Computed values

ZrWSn<sub>2</sub>S<sub>8</sub> [C2/m]; PET-OMAD-S (machine-learned potential); G<sub>VRH</sub> 21.15 GPa; E<sub>VRH</sub> 51.79 GPa; Poisson's ratio (Hill) 0.224; longitudinal sound velocity v<sub>l</sub> (polycrystalline) 3.564 km s⁻¹; polycrystalline shear wave velocity 2.125 km s⁻¹; Debye temperature Θ<sub>D</sub> from the average sound velocity 247.3 K
C<sub>6</sub>H<sub>2</sub>B<sub>2</sub>Cl<sub>2</sub>O<sub>4</sub> [P-1], at 6 GPa; r2SCAN+D3(BJ) (remark: without LO-TO splitting); highest optical phonon frequency at Γ 3325 cm⁻¹
Co<sub>5</sub>Cu [P2/m]; PET-OMat-S (machine-learned potential); atomic volume 11 Å³/atom
NaBiTi<sub>2</sub>O<sub>6</sub> [Cmm2], on the lattice of NaBiSn2O6; BLYP; directionally averaged hole effective mass (harmonic mean) 1.940 mₑ
MnIrNiAl [Pmmm]; PET-OMat-S (machine-learned potential) (remark: doubtful: it relaxed to a cell whose proportions differ from the given one's by over 8%); atomic volume 13 Å³/atom
Ce<sub>2</sub>AgAuSn<sub>2</sub> [P3m1]; GGA-PBEsol; crystal density 9.482 g/cm^3; average nearest-neighbor distance ⟨d<sub>NN</sub>⟩ 2.902 angstrom; lattice constant a 4.752 angstrom; unit cell dimension c 7.367 angstrom; average nearest-neighbor distance at the 3-coordinate Sn site 2.810 angstrom
MnFeCoPt [I-4m2]; GGA-PBEsol (remark: not the ground state); C12 194.1 GPa; C13 176.7 GPa; C33 418.9 GPa; C44 165.3 GPa; maximum local spin moment 2.139 μ_B; Poisson's ratio (Hill) 0.266
ordered Mg<sub>0.5</sub>Zn<sub>0.5</sub>S [P-4m2], -0.75% biaxial strain in the (001) plane; HSE (remark: without LO-TO splitting); highest optical phonon frequency at Γ 354 cm⁻¹
HfWS<sub>4</sub> [C2/m]; r2SCAN+D3(BJ); formation energy -1.2 eV per atom
NaSbTe2 [C2/c]; r²SCAN (remark: doubtful: the gap is so narrow that the bands may be crossed or inverted); calculated direct gap E<sub>g</sub>,dir 0.093 eV [observed: NaSbTe2 (alloy, Fm-3m): band gap 0.47 eV]
In2Al4N3As3 [Cm]; PET-OMAD-S (machine-learned potential) (remark: without LO-TO splitting); highest optical phonon frequency at Γ 649 cm⁻¹
CaTiH<sub>5</sub> [Imma]; HSE (remark: doubtful); calculated electronic band gap 1.4 eV
Y<sub>3</sub>MoSe<sub>6</sub> [R-3]; HSE (remark: doubtful); magnetic moment per atom 0.3 μB per atom
MgAg<sub>2</sub>MoSe<sub>4</sub> [I-4]; HSE (remark: not the ground state); calculated electronic band gap 1.4 eV
B20 MnSi, +0.5% biaxial strain in the (110) plane; GGA-PBEsol; atomic volume 11 Å³/atom [observed: unstrained MnSi (P213): volume 11.82 Å³/atom (diffraction)]
Ti2Co3NiAl10 [Amm2], -1.6% uniaxial strain along [010]; MACE-MPA-0 (machine-learned potential); ΔE vs. the undeformed cell 2.362 meV per atom; σ (uniaxial, tension positive) -3.511 GPa
MgNiC<sub>2</sub> [P4/nmm]; GGA-PBEsol; G<sub>VRH</sub> 69.28 GPa; E<sub>VRH</sub> 180.4 GPa; C11 240.9 GPa; C12 106.5 GPa; C13 100.3 GPa; C33 273.2 GPa
Zr4BN3 [Pm-3m], at 4 GPa; r2SCAN+SOC; atomic volume 12 Å³/atom
Li<sub>2</sub>SnTe<sub>3</sub> [Imm2]; TM; electron effective mass m* 0.27 mₑ
Zr<sub>3</sub>Co<sub>2</sub>Ga<sub>3</sub> [P-62m]; r²SCAN; formation energy -0.5 eV per atom
AuSnP [C2]; SevenNet-0 (machine-learned potential) (remark: doubtful: it relaxed to a cell whose proportions differ from the given one's by over 8%); formation energy -0.1 eV per atom
MgMn2SeTe2 [Immm]; SevenNet-0 (machine-learned potential) (remark: not the ground state); atomic volume 24 Å³/atom
Pb<sub>3</sub>MoO<sub>6</sub> [C2/m]; M06-SX; calculated electronic band gap 2.4 eV
Sr<sub>4</sub>GeSeI<sub>2</sub> [P2/m]; PBE0; calculated direct gap E<sub>g</sub>,dir 1.339 eV; median of the energy distribution of optical transitions 5.163 eV